| Compound | Symmetry | System | Method | Remark | Result | experiment |
|---|---|---|---|---|---|---|
| monoclinic NiPtAs4 | P21/c | - | PBEsol | - | ΔEf -0.40 eV/atom | - |
| La3CuSnSe7 | P63 | +2.4% biaxial strain in the (0001) plane | PBEsol | - | mean atomic volume 26.1 A^3/atom | - |
| trigonal BeZn2Te3 | P3m1 | - | PBEsol | without LO-TO splitting | highest optical phonon frequency at Γ 468 cm⁻¹ | - |
| Ga4Sb3As | P3m1 | - | PBEsol | - | mean atomic volume 27.0 A^3/atom | - |
| TaRh2Ga | P4/mmm | - | r2SCAN | - | N(E) within ~0.2 eV of EF 0.447 states/eV per atom; mean Fermi speed 6.397 10⁵ m/s; polarization-averaged intraband plasma energy 6.143 eV; ħω_p,ab 6.156 eV; intraband plasma frequency ωp (E ∥ c) 6.117 eV; direction-averaged ρλ 9.416 10⁻¹⁶ Ω m² | - |
| C49 ZrSi2 | - | pressurized to 3 GPa | PET-OMat-S (machine-learned potential) | without LO-TO splitting | highest optical phonon frequency at Γ 435 cm⁻¹ | - |
| tetragonal CdZn2STe2 | I-4m2 | - | PBEsol | doubtful | static k value 11.8 | - |
| tetragonal Ru4RhAl5 | P4/m | - | PET-OMAD-S (machine-learned potential) | - | minimum optical phonon frequency ω_min at the Γ point (imaginary modes negative) 130.2 cm⁻¹ | - |
| rhombohedral CrMoSi3C5 | R3m | - | PET-OMat-S (machine-learned potential) | - | Voigt–Reuss–Hill shear modulus 92.33 GPa; Young's modulus (Voigt–Reuss–Hill average) 238.1 GPa; single-crystal elastic constant C11 332.3 GPa; single-crystal elastic constant C12 114.6 GPa; single-crystal elastic constant C13 105.2 GPa; single-crystal elastic constant C33 381.0 GPa | - |
| orthorhombic K2PtS2 | Cmc21 | pressurized to 2 GPa | WC | - | calculated energy band gap 1.23 eV | - |
| monoclinic InGaAlPAs2 | Cm | - | r2SCAN | - | average distance from In to its 4 nearest neighbors 2.592 angstrom | - |
| stibnite (Sb2S3) | Pnma | - | SCAN+rVV10 | - | ΔEf -0.33 eV/atom | formation enthalpy = -36 kcal/mol (298 K) |
| hexagonal Rb2AgCuTe2 | P-6m2 | - | PET-MAD-S 1.6+D3(BJ) (machine-learned potential) | - | minimum optical phonon frequency ω_min at the Γ point (imaginary modes negative) 42.17 cm⁻¹; lattice thermal conductivity at 300 K, averaged over x, y and z 0.949 W m⁻¹ K⁻¹; lattice thermal conductivity perpendicular to the c axis at 300 K 1.139 W m⁻¹ K⁻¹; c-axis component of the lattice thermal conductivity tensor at 300 K 0.571 W m⁻¹ K⁻¹; average lattice thermal conductivity of the isotopically pure crystal at 300 K 0.954 W m⁻¹ K⁻¹ | - |
| tetragonal Ir2PtNiAl2 | P4mm | - | HSE06 | - | mean atomic volume 13.2 A^3/atom | - |
| CsYHgBr6 | P312 | at 3 GPa | MGGAC | - | calculated direct band gap 3.092 eV | - |
| tetragonal Nb2Ag | I4/mcm | - | HSE06 | doubtful: it includes the strain energy of another functional's geometry | ΔEf 0.54 eV/atom | - |
| monoclinic InAl2GaN2Sb2 | Pm | - | r2SCAN+D3(BJ)+SOC | - | ΔEf -0.31 eV/atom | - |
| Sc2SnSi3O11 | P1 | - | rVV10 | - | minimum optical phonon frequency ω_min at the Γ point (imaginary modes negative) 62.66 cm⁻¹ | - |
| triclinic LiSrCuClF5 | P1 | - | r2SCAN | doubtful | average electron effective mass 3.10 mₑ | - |
| HfTi3C2N2 | P4/mmm | - | r2SCAN | - | N(E) within ~0.2 eV of EF 0.306 states/eV per atom | - |
| tetragonal MgHgS2 | I-42d | - | PBEsol | without LO-TO splitting | highest optical phonon frequency at Γ 352 cm⁻¹ | - |
| tetragonal Rb2BeO2 | I4/mmm | cell parameters taken from K2BeO2 | HSEsol | - | calculated energy band gap 4.40 eV | - |
| GaAl3SbAs3 | P3m1 | - | GFN1-xTB (tight binding) | without LO-TO splitting | highest optical phonon frequency at Γ 386 cm⁻¹ | - |
| tetragonal In3Al2P5 | I-4m2 | - | B3PW91 | - | calculated direct band gap 2.423 eV | In3Al2P5 (alloy, P63mc): band gap = 2.23 eV (nanostructure, 300 K, photoluminescence) |